When a 2D sheet of lead bromide is calculated with GGA-PBEsol, the EA is 4.3 eV. When AlFeLa2O6 (Fm-3m) (at 7.5 GPa) is calculated with vdW-DF2, the magnetic moment per atom is 0.5 μB per atom. When NaPbVO4 (Pnma) is calculated with r²SCAN, the magnetic moment per atom is 0.0 μB per atom. We ran GGA-PBE on MgSiO3 (C2/m) (+1.5% uniaxial strain along [010]) and found that its hole effective mass mh* harmonically averaged over directions is 2.633 m₀, its strain energy Es is 2.180 meV/atom and its σ (uniaxial, tension positive) is 4.460 GPa. When cubic lead zirconate (Pm-3m) (initial space group: Pm-3m) is calculated with SevenNet-0 (machine-learned potential), the formation energy is -2.4 eV/atom. When a 2D sheet of CO2Sn2 is calculated with HSE06@PBE, the theoretical lowest direct bandgap is 2.126 eV. When Ag6CSe (P-6m2) (at 12 GPa) is calculated with GGA-PBE, the theoretical band gap is 0.0 eV. When monoclinic TiO (C2/m) is calculated with DFT-LDA, the density of states within about 0.2 eV of the Fermi energy is 0.387 states/eV per atom. We ran r²SCAN on Ni4InGaSn2 (Pmmm) and found that its density of states within about 0.2 eV of the Fermi energy is 0.298 states/eV per atom. We ran PBE+D3(BJ) on BiS4V (P-6m2) ([1-100] axis strained by +2.4%, remaining dimensions unchanged) and found that its density of states within about 0.2 eV of the Fermi energy is 0.700 states/eV per atom, its spin polarization near the Fermi level is -9.12 %, its highest spin moment of any atom is 0.920 Bohr magnetons, its strain energy Es is 3.273 meV/atom and its σ (uniaxial, tension positive) is 2.308 GPa. When ordered PtPdSi0.5Ge1.5 (Pm) is calculated with MACE-MPA-0 (machine-learned potential), the arithmetic mean of the Voigt and Reuss shear moduli is 46.68 GPa and the Hill-averaged Young's modulus is 125.7 GPa. We ran rigid-ion Morse (force field) on ordered Mg0.75Zn0.25O (P3m1) and found that its arithmetic mean of the Voigt and Reuss shear moduli is 32.88 GPa, its Hill-averaged Young's modulus is 90.88 GPa, its elastic tensor component C11 is 176.6 GPa, its elastic tensor component C12 is 120.7 GPa, its elastic tensor component C13 is 94.49 GPa and its elastic tensor component C33 is 182.7 GPa. When cubic elpasolite CrF6KRb2 is calculated with GGA-PBE, the incompressibility is 36 GPa. When O4TiW (Cmmm) (-4.5% equibiaxial strain in (100)) is calculated with SevenNet-0 (machine-learned potential) (remark: doubtful: it relaxed to a cell whose proportions differ from the given one's by over 8%), the strain energy Es is 73.48 meV/atom and the average in-plane stress (tensile positive) is -25.74 GPa. When CrO2Pd (C2/m) (-0.75% equibiaxial strain in (010)) is calculated with GGA-PBE, the density of states within about 0.4 eV of the Fermi energy is 0.301 states/eV per atom, the highest spin moment of any atom is 2.625 Bohr magnetons, the strain energy Es is 1.681 meV/atom and the average in-plane stress (tensile positive) is -2.957 GPa. In the lab, unstrained CrO2Pd (delafossite, R-3m) shows an ordered moment of 2.2 μB (single crystal, for Cr, 2 K, single-crystal neutron diffraction). When NbRu2Ti (P4/mmm) is calculated with MACE-MPA-0 (machine-learned potential), the incompressibility is 221 GPa. When MoNTi (I-4m2) (+1% axial strain in the [001] direction) is calculated with RPBE, the theoretical band gap is 0.0 eV. When ordered Cd0.25Hg0.75Se0.5Te0.5 (Pm) (-3.6% equibiaxial strain in (001)) is calculated with Stillinger-Weber (force field), the atomic volume is 29 A^3/atom. When ZrSnGe4Si2O16 (Cm) (-0.8% uniaxial strain along [001]) is calculated with GGA-PBEsol, the electron effective mass m* is 0.32 m₀. We ran r²SCAN on AgAl6CoCu2 (P3m1) and found that its density of states within about 0.2 eV of the Fermi energy is 0.184 states/eV per atom. When GaHgInTe4 (I-4) (+2.25% biaxial (001) strain at constant perpendicular cell length) is calculated with r²SCAN, the hole effective mass mh* harmonically averaged over directions is 0.230 m₀, the strain energy Es is 5.895 meV/atom and the average in-plane stress (tensile positive) is 1.139 GPa. When NbSi4Zr (Amm2) is calculated with BLYP (remark: doubtful: it includes the strain energy of another functional's geometry), the formation energy is -0.2 eV/atom. We ran GGA-PBEsol on monoclinic B3Ni4 and found that its density of states within about 0.4 eV of the Fermi energy is 0.431 states/eV per atom. We ran GGA-PBE on As3S12SbZr2 (Pm) and found that its atomic volume is 31 A^3/atom. When NbN (P63mc) (at 9 GPa) is calculated with LDA (VWN), the density of states within about 0.2 eV of the Fermi energy is 0.291 states/eV per atom and the mean magnitude of the group velocity on the Fermi surface is 3.229 10⁵ m/s. We ran rev-vdW-DF2 on ordered PbS0.25Se0.5Te0.25 (Pm) and found that its mean distance between the Pb site and its first-shell neighbors is 3.008 Å. We ran PBE+D3(BJ) on CuO2Sn (P4mm) and found that its incompressibility is 38 GPa. We ran r²SCAN on cubic diamond (carbon) (-3% biaxial (001) strain at constant perpendicular cell length) and found that its theoretical lowest direct bandgap is 5.741 eV. In experiments on unstrained C (diamond, Fd-3m), the smallest direct gap is 7.4 eV (300 K). We ran GGA-PBEsol on NiAs-type nickel(II) sulfide and found that its atomic volume is 13 A^3/atom. When it is measured, the volume is 13.60 Å³/atom (diffraction). When Li2LaIn (Fm-3m) is calculated with GGA-PBE, the density is 4.907 g/cm^3, the mean NN distance is 3.087 Å, the unit-cell parameter a is 7.128 Å and the average distance from the La site to its 8 nearest neighbors is 3.087 Å. We ran PET-OMat-S (machine-learned potential) on ordered Ba0.5Sr0.5HfPd2Bi2 (R3m) and found that its formation energy is -0.6 eV/atom. We ran GGA-PBE on a 2D sheet of molybdenum disulfide and found that its theoretical band gap is 1.6 eV.